Simulation summary

We ran SevenNet-l3i5 (machine-learned potential) on hexagonal In3Ir2Mg3Rh (No. 189) and found that its cell volume per atom is 17.8 Å³ per atom. We ran PET-OMAD-S (machine-learned potential) on Ta2WV (P4/mmm) and found that its cell volume per atom is 16.0 Å³ per atom. We ran HISS+SOC on cubic C4Nb3Zr (No. 221) and found that its cell volume per atom is 11.4 Å³ per atom. We ran PBEsol on Sc3In2Sn (P4/mmm) and found that its cell volume per atom is 21.7 Å³ per atom. When tetragonal CaCuIrSi2 (No. 119) is calculated with r2SCAN, the cell volume per atom is 16.4 Å³ per atom. We ran PBEsol on Lu2CuAu (Fm-3m) and found that its cell volume per atom is 19.9 Å³ per atom. When tetragonal ordered Mg0.5Cd0.25Zn0.25O (No. 115) (under an applied pressure of 8 GPa) is calculated with PET-OMat-S (machine-learned potential), the cell volume per atom is 12.5 Å³ per atom. We ran r2SCAN+rVV10 on monoclinic NiSiV (No. 12) and found that its cell volume per atom is 12.0 Å³ per atom. We ran TPSS on tetragonal Ag2AuTe4TiTl (No. 111) and found that its cell volume per atom is 33.8 Å³ per atom. When tetragonal NaO2Rb5Te (No. 123) is calculated with PBEsol, the cell volume per atom is 34.7 Å³ per atom. When cubic InLaMgZn (No. 216) is calculated with MS-PBEl, the cell volume per atom is 24.6 Å³ per atom. When cubic LiNiScSi (No. 216) is calculated with BLYP, the cell volume per atom is 13.7 Å³ per atom. We ran PET-OMAD-S (machine-learned potential) on In2NAs (P-4m2) (-1.6% biaxial strain in the (001) plane) and found that its cell volume per atom is 21.0 Å³ per atom. When cubic C3GeSi4 (No. 215) (under an applied pressure of 16 GPa) is calculated with MACE-MPA-0 (machine-learned potential), the cell volume per atom is 11.8 Å³ per atom. When monoclinic Br4ORbTa (No. 5) is calculated with LDA, the cell volume per atom is 25.8 Å³ per atom. We ran r2SCAN+rVV10 on monoclinic AsGaIn5PSb4 (No. 8) and found that its cell volume per atom is 30.8 Å³ per atom. We ran GFN1-xTB (tight binding) on CuPt-type In0.5Ga0.5P (under biaxial strain of +1% in the (10-10) plane) and found that its cell volume per atom is 24.4 Å³ per atom. When monoclinic ordered ZnSiSb1.5As0.5 (No. 5) is calculated with r2SCAN, the cell volume per atom is 25.9 Å³ per atom. We ran SCAN+rVV10 on rhombohedral CuNiSrZn (No. 160) and found that its cell volume per atom is 19.4 Å³ per atom. When Ag2HgGeTe2Se2 (C2) is calculated with r2SCAN, the cell volume per atom is 29.1 Å³ per atom. We ran r2SCAN+SOC on tetragonal Ag4Zr (No. 87) and found that its cell volume per atom is 18.0 Å³ per atom. We ran vdW-DF on cubic AgCo4Nb (No. 216) (remark: doubtful) and found that its cell volume per atom is 13.4 Å³ per atom. We ran PET-OMat-S (machine-learned potential) on monoclinic Fe9Ge (No. 12) (under an applied pressure of 10 GPa) and found that its cell volume per atom is 10.4 Å³ per atom. When rhombohedral ordered Ge0.75Si0.25 (No. 160) is calculated with LDA, the cell volume per atom is 21.2 Å³ per atom. We ran PET-MAD-S 1.6 (machine-learned potential) on orthorhombic ordered Ta0.5Nb0.5Bi (No. 25) and found that its cell volume per atom is 22.9 Å³ per atom. We ran r2SCAN+D3(BJ) on monoclinic AsBiSe (No. 12) (under an applied pressure of 1 GPa) and found that its cell volume per atom is 26.8 Å³ per atom. When V2MoAl (Ama2) is calculated with AM05, the cell volume per atom is 13.9 Å³ per atom. We ran r2SCAN on TiZnGe (P-6m2) and found that its cell volume per atom is 15.2 Å³ per atom. We ran r2SCAN+rVV10 on rhombohedral Li2Si (No. 166) and found that its cell volume per atom is 16.7 Å³ per atom. We ran r2SCAN on L12 TiCo3 (Pm-3m) (+1.2% biaxial strain in the (110) plane) (remark: doubtful) and found that its cell volume per atom is 11.7 Å³ per atom. When unstrained TiCo3 (Pm-3m) is measured, the volume is 11.80 Å³/atom (diffraction). When In2Ga2AlAs5 (I-4m2) (-1.6% biaxial strain in the (001) plane) is calculated with HSE06, the cell volume per atom is 24.6 Å³ per atom. We ran PBEsol on orthorhombic Cd3PbTe4 (No. 25) and found that its cell volume per atom is 37.0 Å³ per atom.